DFT results

[LDA] Ge3SeTe2 in Immm: calculated Eg (direct) = 0.154 eV
[HSE06] Al5As3Bi2 in R3m: calculated Eg (direct) = 0.538 eV, hole conductivity effective mass (directional harmonic mean) = 0.152 mₑ
[r2SCAN] Si3Ge2Sn in P3m1, -2.4% uniaxial strain along [0001], other dimensions held (remark: doubtful: the gap is so narrow that the bands may be crossed or inverted): calculated Eg (direct) = 0.155 eV
[r2SCAN+rVV10] SeOCl2 in P21/m: calculated Eg (direct) = 3.468 eV
[HSE06+D3(BJ)] zirconium trisulphide (ZrS3) in P21/m, ε_[010] = +3%, uniaxial: calculated Eg (direct) = 2.161 eV, strain energy = 8.140 meV per atom, applied uniaxial stress (σ > 0 for tension) = 4.301 GPa; vs observed: unstrained ZrS3 (ZrSe3 type, P21/m): smallest direct gap 2.57 eV (single crystal, E perpendicular to b, optical absorption)
[LDA] SnGeO2 in P4/nmm, uniaxially strained by +2% along [100], zero transverse strain: calculated Eg (direct) = 1.880 eV
[LDA] NaIrSSe in R3m: calculated Eg (direct) = 0.448 eV
[HSE06] LiAgPb2I6 in R3, at 4 GPa: calculated Eg (direct) = 3.345 eV
[HSE06] strontium aluminum tantalate (Sr2AlTaO6) in R-3: calculated Eg (direct) = 5.271 eV
[LDA] cadmium metaborate (CdB2O4) in Cccm, ε_[100] = -1.6%, uniaxial: calculated Eg (direct) = 2.888 eV
[PBE0] Mg3ZnO4 in P3m1, -0.75% biaxial strain in the (0001) plane: calculated Eg (direct) = 4.557 eV
[HSE06] Al3BN4 in R3m: calculated Eg (direct) = 5.091 eV
[r2SCAN-L] CdBe5S5Se in P3m1: calculated Eg (direct) = 1.972 eV
[GW (G0W0 from r2SCAN)] Al3PAs2 in P3m1, in the Al3PSb2 lattice: calculated Eg (direct) = 1.945 eV
[r2SCAN+rVV10] PNO2F6 in C2/m: calculated Eg (direct) = 4.222 eV
[GW (G0W0 from r2SCAN)] Ca2BiI in R-3m: calculated Eg (direct) = 1.968 eV
[r2SCANh] RbCdP in P4/nmm, in the KCdP lattice: calculated Eg (direct) = 1.497 eV
[r2SCAN+rVV10] 2H-MoTe2 in P63/mmc, +2% biaxial strain in the (0001) plane: calculated Eg (direct) = 0.931 eV; vs observed: unstrained MoTe2 (P63/mmc): smallest direct gap 1.03 eV (room-temperature photoluminescence)
[r2SCAN] NaLiSrBr4 in Cm, under 3 GPa: calculated Eg (direct) = 5.045 eV
[LAK] SrMgBeN2 in I4mm: calculated Eg (direct) = 0.853 eV
[LDA] Li2CdSiTe4 in I-42m: calculated Eg (direct) = 1.240 eV
[DD-RSH-CAM] RhAsSe in P213, in the RhAsTe lattice: calculated Eg (direct) = 1.437 eV
[LDA] Ba2Mg2As2O in I4/mmm: calculated Eg (direct) = 0.361 eV
[HSE06] Ba2Zn2OSe2F2 in I4/mmm: calculated Eg (direct) = 2.970 eV, hole conductivity effective mass (directional harmonic mean) = 1.931 mₑ, Hill-averaged shear modulus GH = 28.85 GPa, Young's modulus E in the Hill approximation = 75.49 GPa, c11 = 111.8 GPa, c12 = 72.78 GPa
[r2SCANh] Al5As2Sb3 in I-4m2, -1% biaxial strain parallel to (001): calculated Eg (direct) = 1.578 eV
[HLE17] Ag2O3 in Fdd2, -2% biaxial strain in the (100) plane: calculated Eg (direct) = 0.863 eV
[evGW0@PBEsol] calcium metagermanate perovskite in Pnma, (100)-plane biaxial strain: -2.25%, cell clamped out of plane: calculated Eg (direct) = 5.210 eV
[HSE06] Sr3Al2As4 in C2/c, under 1 GPa: calculated Eg (direct) = 1.764 eV
[WC] c-trizirconium tetranitride in I-43d, (001)-plane biaxial strain: +2%, cell clamped out of plane: calculated Eg (direct) = 0.650 eV; vs observed: unstrained Zr3N4 (cubic (c-Zr3N4), I-43d): band gap 1.6 eV
[r2SCAN] LaAlF6 in Fm-3m: calculated Eg (direct) = 7.243 eV
[GW (G0W0 from r2SCAN)] tantalum(V) oxide (Ta2O5) in Pmmn, ε_[010] = +1.5%, uniaxial: calculated Eg (direct) = 4.483 eV; vs observed: unstrained Ta2O5 (Amm2): band gap 4.0 eV (powder, diffuse reflectance)
[PBEsol] Mg2TeO5 in Cmcm: calculated Eg (direct) = 2.240 eV